Simulation summary

Q: What does PBE give for the (110) surface plane of SiTe$_{2}$ in I$\bar{4}$2d (slab thickness = 20.0 Å)?
A: The conduction band minimum below the vacuum level is 4.49 eV.

Experimentally, GeBi2Te4 (R-3m) has a volume of 29.61 Å³/atom (diffraction).
Task: estimate the rVV10 result for GeBi$_{2}$Te$_{4}$ in R3m.
Answer: volume per atom 34.1 Å³/atom

Q: What does PBEsol give for the neutral V$_{\mathrm{In}}$ defect (next to 1 P and 3 Sb) in ordered In$_{0.75}$Al$_{0.25}$P$_{0.5}$Sb$_{0.5}$ in R3m (simulation box of 32 atoms) (remark: doubtful: the moment doesn't fit the electron count, so bands are partly filled on this k-mesh)?
A: The calculated E$_{gap}$ (HOMO-LUMO) is 0.000 eV.

Q: What does PBE give for the Cl$_{\mathrm{Se}}$ defect (site 1 of 2) in Na$_{2}$Ga$_{2}$Se$_{3}$ in C2/m (1-in-12 replacement) (remark: doubtful: the moment doesn't fit the electron count, so bands are partly filled on this k-mesh)?
A: The total magnetic moment per cell is 0.875 Bohr magnetons and the maximum local spin moment is 0.145 Bohr magnetons.

Task: estimate the PBE result for the neutral V$_{\mathrm{Cl}}$ defect in TlCl in Fm$\bar{3}$m (simulation box of 32 atoms) (remark: doubtful).
Answer: total magnetic moment per cell 0.479 Bohr magnetons and maximum local spin moment 0.020 Bohr magnetons

Q: What does revPBE+D3(BJ) give for CsKAgSbCl$_{6}$ in F$\bar{4}$3m?
A: The formation energy from the elements is -1.51 eV atom⁻¹.

Q: What does r2SCAN give for the (11$\bar{2}$0) surface plane of ordered GaAs$_{0.8}$Sb$_{0.2}$ in R3m (slab thickness = 4.1 Å) (remark: doubtful: it includes the strain energy of another functional's geometry)?
A: The specific surface energy is 0.51 J/m^2.

Task: estimate the PBEsol result for the Sr$_{\mathrm{Ca}}$ defect (site 1 of 2) in Ca$_{2}$ZnGe$_{3}$H$_{2}$ in Pm (1-in-8 replacement).
Answer: mean density of states in a window of roughly ±0.4 eV centred on E$_{F}$ 0.064 states/eV per atom

Q: What does PBE give for the Pb$_{\mathrm{In}}$ defect in spinel CdIn$_{2}$O$_{4}$ (1-in-8 replacement) (remark: doubtful)?
A: The substitution energy is 1.93 eV.

Task: estimate the PBE+D3 result for a neutral Sb-on-In antisite (site 3 of 4) in In4P3Sb in P3m1 (32-atom cell, from the pure elements) (remark: doubtful: it includes the strain energy of another functional's geometry).
Answer: formation energy E$_{f}$ 1.50 eV

Q: What does r2SCAN give for the (001) surface plane of alpha-SrSi$_{2}$ (slab thickness = 8.1 Å)?
A: The mean nearest-neighbour (NN) spacing is 2.596 Å, the vertical distance between the film's topmost and bottommost nuclei is 6.892 Å and the minimum interatomic distance is 2.309 Å.

Q: What does PBE give for the (001) surface of Ni2Cu3 in Immm (6.3 Å film)?
A: The E$_{vac}$ − E$_{F}$ is 4.54 eV.

Q: What does rev-vdW-DF2 give for ordered Sn$_{0.5}$Ge$_{0.5}$Se$_{0.5}$S$_{0.25}$Te$_{0.25}$ in Pm?
A: The formation energy from the elements is -0.31 eV atom⁻¹.

Task: estimate the rev-vdW-DF2 result for ordered GeSb$_{2}$Se$_{0.5}$Te$_{3.5}$ in Cm.
Answer: volume per atom 30.5 Å³/atom

Q: What does PBEsol give for the (001) surface plane of NbSeBr in F$\bar{4}$3m (slab thickness = 15.5 Å)?
A: The specific surface energy is 0.23 J/m^2.

Task: estimate the PBEsol result for In3Al4GaAs8 in Amm2 (remark: doubtful: it includes the strain energy of another functional's geometry).
Answer: formation energy referenced to the Amm2 phases of In$_{3}$Ga$_{5}$As$_{8}$ and In$_{3}$Al$_{5}$As$_{8}$ 0.059 meV/atom

Q: What does SCAN give for the (11$\bar{2}$0) surface plane of Cd$_{2}$HgS$_{2}$Te in P3m1 (slab thickness = 4.3 Å)?
A: The ionization potential (IP) is 5.85 eV.

Q: What does PBEsol give for ZrGeO$_{4}$ in P2$_{1}$/c?
A: The mean bond length at the Zr site for 6-fold coordination is 2.173 Å.

Task: estimate the PBE result for MnAsO$_{4}$ in Cmcm (remark: doubtful: the average over energy may be far from the value at the Fermi level itself, and can even change the other way).
Answer: spin polarisation near the Fermi level 95.82 %

In experiments on MgGeN2 (Pna21), the band gap is 4.28 eV (film, optical transmittance).
Q: What does PBEsol give for the (100) surface plane of orthorhombic MgGeN$_{2}$ (slab thickness = 8.2 Å)?
A: The calculated bandgap energy is 1.38 eV.

Q: What does r2SCAN give for Nb substituting for Ta in TaRu in R-3m (1 in 16)?
A: The mean density of states in a window of roughly ±0.4 eV centred on E$_{F}$ is 0.946 states/eV per atom.

Task: estimate the PET-OMat-S (machine-learned potential) result for the neutral Ru$_{\mathrm{Al}}$ defect in TiNbRu$_{4}$Al$_{2}$ in R$\bar{3}$m (32-site supercell, all Δμ = 0 relative to the elemental phases).
Answer: formation energy E$_{f}$ 2.59 eV

Q: What does PBE give for Sc$_{2}$VN$_{3}$ in P$\bar{3}$m1?
A: The mean density of states in a window of roughly ±0.2 eV centred on E$_{F}$ is 0.268 states/eV per atom.

Q: What does PBEsol give for the (110) surface plane of ordered Sn$_{0.5}$Ge$_{0.5}$ in F$\bar{4}$3m (d$_{slab}$ = 11.0 Å, hydrogen termination) (remark: doubtful: it includes the strain energy of another functional's geometry)?
A: The surface formation energy with respect to the bulk and H$_{2}$ molecules is 0.425 J/m^2.

Task: estimate the PBE+D3(BJ) result for the S$_{\mathrm{Se}}$ defect (site 2 of 4) in WHf$_{3}$Se$_{8}$ in Pmm2 (1-in-16 replacement).
Answer: substitution energy -0.55 eV

Experimentally, SiO2 (quartz, P3121) has a mean surface energy of 0.78 J/m² (powder).
Task: estimate the r2SCAN result for the (0001) surface plane of α-quartz SiO$_{2}$ (slab thickness = 9.1 Å).
Answer: specific surface energy 2.58 J/m^2

Q: What does PBEsol give for B$_{3}$P$_{2}$N in Cmc2$_{1}$?
A: The m$_{h}$* (harmonic average over directions) is 0.569 m_e, the polycrystalline shear modulus in the Voigt-Reuss-Hill approximation is 198.1 GPa, the Hill Young's modulus E$_{H}$ is 454.0 GPa, the Γ-point frequency of the computational cell's topmost phonon branch is 945.5 1/cm, the formation energy referenced to the P63mc phases of BN and BP is 268.2 meV/atom and the VRH Poisson's ratio is 0.146.

Q: What does HSE06 give for Sb substituting for Si in willemite-II Si3N4 in I-43d (8.33% Sb) (remark: doubtful)?
A: The total magnetic moment per cell is 0.996 Bohr magnetons.

Q: What does PBE give for Zn substituting for In (site 5 of 5) in In5GaAs6 in Pm (1 in 10)?
A: The cell parameter a is 7.408 Å, the unit cell dimension b is 4.280 Å, the cell parameter along the c axis is 10.55 Å, the average distance from the dopant site to its 4 nearest neighbors is 2.497 Å and the relative change in volume per atom is -2.137 %.

Q: What does PBEsol give for the neutral Te$_{\mathrm{Se}}$ defect in Cd$_{3}$Hg$_{3}$Se$_{2}$STe$_{3}$ in Cm (simulation box of 36 atoms)?
A: The calculated E$_{gap}$ (HOMO-LUMO) is 0.000 eV.

Task: estimate the PBEsol result for the neutral V$_{\mathrm{Mg}}$ defect in wurtzite MgO (simulation box of 36 atoms).
Answer: avg. 1NN radial relaxation around the defect (+ outward, − inward) 0.231 Å and displacement d$_{max}$ of the most displaced host atom 0.318 Å

Task: estimate the PBE result for the (11$\bar{2}$0) surface plane of AlYO$_{3}$ in P3m1 (slab thickness = 6.6 Å).
Answer: ionization potential (IP) 4.64 eV